DFT results

With r2SCAN, we obtain for Au4In4Sn3Bi (space group Pm) a volume of 25.1 Å³/atom. With mBEEF, we obtain for a (110) slab of GeSiC (space group No. 109) (7.1-Å-thick slab) a calculated band gap of 0.62 eV. With r2SCAN, we obtain for a neutral O vacancy defect (Vac_O) in Hg2Zn2OF6 (space group No. 227) (44-atom simulation cell, with respect to the elemental phases) a formation energy of 2.03 eV. Calculations on a (110) slab of VNiGa (space group No. 107) (15.1-Å-thick slab) with LDA (remark: doubtful: it includes the strain energy of another functional's geometry) yield a surface energy of 2.17 J/m2. Calculations on Ca2CdAsSb (space group Cmc21) with WC yield a calculated smallest direct gap of 0.691 eV. With WC, we obtain for TaSi2C3 (space group No. 119) a density of states within about 0.4 eV of the Fermi level of 0.373 states/eV per atom. Calculations on NbPd9Ag2 (space group No. 123) with r2SCAN+D3(BJ)-ATM yield a density of states within about 0.4 eV of the Fermi level of 0.752 states/eV per atom. Calculations on V13Mo3 (space group No. 38) with WC yield a density of states within about 0.4 eV of the Fermi level of 1.369 states/eV per atom. With r2SCAN, we obtain for a neutral In vacancy in In2Se (space group P63/mmc) (24-atom cell, In-rich) a formation energy of -0.19 eV. Calculations on P incorporated on the Se sublattice (P_Se) (site 1 of 5) in HfSSe (space group No. 1) (1/10 substitution) with TM (remark: doubtful: it includes the strain energy of another functional's geometry) yield a substitution energy of 2.13 eV. Calculations on MgVO3 (space group No. 63) with CHGNet 0.3.0 (machine-learned potential) yield a volume of 14.5 Å³/atom. In experiments on MgVO3 (Cmmm), the volume is 13.88 Å³/atom (diffraction). Calculations on P incorporated on the O sublattice (P_O) in Sn2CN2O (space group No. 56) (1/8 substitution) with HSE06 yield a substitution energy of 4.72 eV. Calculations on a (010) slab of Ta5Sn (space group No. 65) (13.7-Å-thick slab) with r2SCAN+SOC yield a density of states within about 0.2 eV of the Fermi level of 0.896 states/eV per atom. With optPBE-vdW, we obtain for a (11-20) thin film of V2AlC (thickness: approx. 7 Å, indexing: ordered cell, substitution: Sn for outermost Al) a density of states within about 0.2 eV of the Fermi level of 0.760 states/eV per atom. Calculations on a (10-10) slab of BaTlSb (space group No. 186) (4.2-Å-thick slab) with HSE06 yield an electron affinity of 2.86 eV. With r2SCAN, we obtain for Pb incorporated on the Nb sublattice (Pb_Nb) in HfNb2Mo8 (space group No. 12) (16.7% Pb doping) a density of states within about 0.4 eV of the Fermi level of 0.589 states/eV per atom. With rev-vdW-DF2, we obtain for a (11-20) slab of BaPdAs (space group No. 187) (10.8-Å-thick slab) a density of states within about 0.2 eV of the Fermi level of 0.796 states/eV per atom. With MACE-MPA-0 (machine-learned potential), we obtain for Ni incorporated on the Rh sublattice (Ni_Rh) in IrRhCo2 (space group No. 119) (1/9 substitution) a substitution energy of 0.09 eV. With PBEsol, we obtain for a neutral Zn-on-Ru antisite (Zn_Ru) (next to 6 Ru, 6 Ti and 2 Zn) in Ti5Ru6Zn (space group No. 71) (24-atom simulation cell, with respect to the elemental phases) a formation energy of 0.77 eV. With PBEsol, we obtain for a (11-20) slab of W2RuIr4Cu (space group No. 156) (5.5-Å-thick slab) a density of states within about 0.2 eV of the Fermi level of 1.150 states/eV per atom. Calculations on Co4InS8 (space group F-43m) with PBEsol yield a density of states within about 0.4 eV of the Fermi level of 0.689 states/eV per atom, a shear modulus (Hill average) of 18.90 GPa, a Young's modulus (Hill average) of 52.61 GPa, an elastic constant C11 of 105.0 GPa, an elastic constant C12 of 69.08 GPa and an elastic constant C44 of 19.55 GPa. With PBEsol, we obtain for YCo2Ga2 (space group No. 139) an elastic constant C33 of 182.7 GPa, an elastic constant C44 of 50.35 GPa, a Poisson's ratio (Hill average) of 0.325, a longitudinal speed of sound in a polycrystal of 5.098 km/s, a transverse speed of sound in a polycrystal of 2.597 km/s and an elastic Debye temperature of 347.0 K. With HSE06, we obtain for Sb substituting for Pb (site 1 of 4) in Pb7Se2Te5 (space group P-1) (1 in 14) a calculated gap between filled and empty levels of 0.000 eV. Calculations on Nb8Ru (space group No. 139) with PBEsol yield a density of states within about 0.4 eV of the Fermi level of 0.962 states/eV per atom. Calculations on the (001) surface of LaPtAl (space group Pnma) (15.6 Å film) with PBEsol yield a work function of 2.81 eV. With r2SCAN, we obtain for a (100) slab of CaRuIrSi2 (space group No. 119) (4.1-Å-thick slab) a mean distance to the nearest neighbour of 2.455 Å, a distance between the film's outermost nuclei of 2.284 Å and a shortest distance between two atoms of 2.298 Å. Calculations on a neutral Li vacancy defect (Vac_Li) in K3LiIrO4 (space group No. 15) (36-atom simulation cell, with respect to the elemental phases) with PBEsol yield a formation energy of 2.81 eV. Calculations on Hf2ZrCo2Si3 (space group No. 63) with r2SCAN yield a lattice constant a of 3.808 Å, a lattice constant b of 9.936 Å and a lattice constant c of 12.79 Å. With MS-PBEl, we obtain for InGeS3 (space group No. 12) a calculated band gap of 0.91 eV. Calculations on a neutral Te vacancy (site 2 of 2) in LaCu2BiO2Te2 (space group P4mm) (32-atom cell, from the pure elements) with GAM (remark: doubtful: it includes the strain energy of another functional's geometry) yield a formation energy of 1.58 eV. With PBEsol, we obtain for a neutral Fe vacancy in FeSeS (space group P21/c) (24-atom cell, from the pure elements) a formation energy of 2.71 eV. With PBEsol, we obtain for ZnCd4SeSTe3 (space group No. 8) a volume of 29.5 Å³/atom.